Simulation summary

Compound, Symmetry, System, Method, Remark, Result, expt.
Mg2InSbN4, Pc, temperature: 300, HSE06, -, lattice thermal conductivity in its best direction at 300 K by the Boltzmann equation in HSE06 43.19 W/(m K); mean lattice thermal conductivity with one isotope of each element at 300 K by the Boltzmann equation in HSE06 39.83 W/(m K); share of the heat-carrying phonons' scattering that is by four-phonon collisions at 300 K by the Boltzmann equation in HSE06 2.7 %; free path beyond which half of the heat is carried at 300 K by the Boltzmann equation in HSE06 332.3 nm; lattice thermal conductivity along a at 300 K by the Boltzmann equation in HSE06 35.36 W/(m K); lattice thermal conductivity along b at 300 K by the Boltzmann equation in HSE06 39.03 W/(m K), -
Sr2Sc2Sn2O, I4/mmm, -, r2SCAN, -, volume 25.3 Å³/atom, -
CdAlSbTe, R3m, -, r2SCAN, -, lattice thermal conductivity in its best direction at 300 K by the Boltzmann equation in r2SCAN 9.76 W/(m K); rise in the lattice thermal conductivity in r2SCAN at 300 K with one isotope of each element 2.1 %, -
bismuth orthotantalate, Pnna, temperature: 300, PBEsol, -, lattice thermal conductivity along c at 300 K by the Boltzmann equation in PBEsol 2.65 W/(m K), -
Fe8Ga2Si, C2/m, (112) surface, r2SCAN, -, work function 4.70 eV, -
BaYZn2Ge2, P63/mmc, -, r2SCAN, -, net moment 0.11 μB/atom, -
Nd3Co13B2, P6/mmm, -, r2SCAN, 4f moments left out; the magnetic order is undecided, largest atomic moment 1.93 μB; magnetisation 0.84 T; size of the spin polarisation at Fermi level 58 %; lead of parallel spins over the best other order 3 meV per magnetic atom, "ordered moment 1.7 μB (for Nd, 295 K, 1a site, neutron diffraction), saturation moment per atom 1.156 μB (1.5 K, magnetisation)"
Ti4C3O, R-3m, -, r2SCAN, -, "resistivity at 300 K of a square wire 8 nm wide in r2SCAN, with any correction for spin-orbit coupling 46.3 μΩ cm; Drude lifetime of the electrons at 300 K in r2SCAN, with any correction for spin-orbit coupling 8.9 fs; phonon-limited resistivity at 77 K by Ziman's formula in r2SCAN, with any correction for spin-orbit coupling 2.26 μΩ cm; plasma energy in r2SCAN, with any correction for spin-orbit coupling 3.78 eV; rise of the phonon-limited resistivity with temperature at 300 K in r2SCAN, with any correction for spin-orbit coupling 0.463 % per K; ratio of the highest to the lowest resistivity by direction in r2SCAN, with any correction for spin-orbit coupling 2.74", -
MnFeAl, P4/nmm, -, r²SCAN+rVV10, -, volume 13.2 Å³/atom, -
Zr4AsTe5, C2/m, -, r2SCAN, -, density 6.45 g/cm³; energy above competing phases 27 meV/atom; cohesive energy 4.80 eV/atom; states at Fermi level 0.36 per eV per atom, -
Sr2Cu2In, Immm, (0 1 3) facet, PBEsol, -, work function 3.03 eV, -
NaCaTiTaO6, Pc, -, HSE06, -, calculated least direct gap 4.14 eV, -